Calculated properties

WC predicts that LaCuOTe in P4/nmm has a calculated lowest direct band-gap energy E_dir of 1.129 eV. In the lab, it shows a band gap of 2.4 eV (powder, optical measurement).

SCAN predicts that tetragonal RbHS in I4mm, no. 107 (in the CsHS lattice) has a calculated bandgap of 3.11 eV.

GGA-PBEsol gives rutile GeO2 in P42/mnm (-2.25% biaxial strain in the (110) plane, other dimensions held) a calculated bandgap of 2.22 eV. When unstrained GeO2 (rutile, P42/mnm) is measured, the band gap is 4.68 eV.

r²SCAN predicts that BaIrPdO6 in P312 (-2.4% biaxial strain in the (0001) plane) has a calculated bandgap of 0.38 eV.

GGA-PBEsol predicts that orthorhombic LaCoC2 in Amm2, no. 38 has an average volume per atom of 13.2 A^3/atom.

HISS gives ZrVSe2Te2 in P3m1 a net magnetization of 0.26 μ_B/atom.

HSE06 predicts that orthorhombic BaSrCdAs2 in Cmc21, no. 36 has a wavenumber of the lowest-lying optical phonon at the Brillouin zone centre (negative if imaginary) of 61.83 cm-1.

r²SCAN gives trigonal Ge2ZnS2Te in P3m1, no. 156 (in the Ge2SnS2Te lattice) (remark: without LO-TO splitting) a highest Γ-point phonon frequency of 290 cm-1.